WC predicts that L12 PtAu3 (111) (9.3 Å film) (remark: doubtful) has a density of states within about 0.2 eV of the Fermi level of 0.500 states/eV per atom.
PET-OMat-S+D3(BJ) (machine-learned potential) predicts that In2Ga2SSe3 (space group P3m1) has an elastic constant C44 of 9.94 GPa.
MACE-MPA-0 (machine-learned potential) gives Ta2O5 (space group Cmmm) a volume of 14 Å³/atom. Experiment gives Ta2O5 (Pmmm) a volume of 12.73 Å³/atom (diffraction).
GGA-PBE predicts that ordered K0.25Na0.75Au2 (space group #156) has a density of states within about 0.4 eV of the Fermi level of 0.240 states/eV per atom and an energy of mixing from KAu2 and NaAu2 in the P63/mmc structure of 7.810 meV/atom.
GGA-PBE gives a two-dimensional structure of HfSn2STe4Se a calculated band gap of 0.0 eV.
r²SCAN gives a two-dimensional structure of Zr3SeS5 an electron affinity of 5.3 eV.
r²SCAN gives a sheet of WMoSe3Te (remark: doubtful) an ionization energy of 5.5 eV.
GGA-PBE predicts that As incorporated on the Te sublattice in Li3SbTe4 (space group #215) (1 in 16) has a substitution energy of 1.7 eV.